## α-GeSe, -3% uniaxial strain along [001]
rev-vdW-DF2 results
CBM effective mass: 0.23 m₀

## hexagonal SiSb2O7 in P63/m, no. 176
MACE-MPA-0 (machine-learned potential) results
atomic volume: 15 Å3/atom

## EuCu2Sb2 in P4/nmm
PBE+U results
lattice constant a: 4.592 angstrom
c: 10.77 angstrom
experimental value: a = 4.504, c = 10.824 Å (XRD)

## tetragonal ZnMgO2 in P4/mmm, no. 123, +1.5% uniaxial strain along [110]
PET-OMat-S (machine-learned potential) results
strain energy Es: 1.025 meV atom⁻¹
stress along the uniaxial loading direction (positive for tension): 2.144 GPa

## tetragonal TiBa3O5 in I4/mcm, no. 140
DFT-LDA results
remark: doubtful
atomic volume: 17 Å3/atom

## rhombohedral Ge2SnN4 in R3m, no. 160
PET-OMAD-S (machine-learned potential) results
frequency of the lowest Γ-point optical mode (negative values denote imaginary frequencies): 124.1 1/cm

## trigonal Mo2S3Se in P3m1, no. 156, +1.5% uniaxial strain along [1-100]
MACE-MPA-0+D3(BJ) (machine-learned potential) results
frequency of the lowest Γ-point optical mode (negative values denote imaginary frequencies): 22.70 1/cm

## Li4AuCuSb2 in R3m
optB88-vdW results
atomic volume: 17 Å3/atom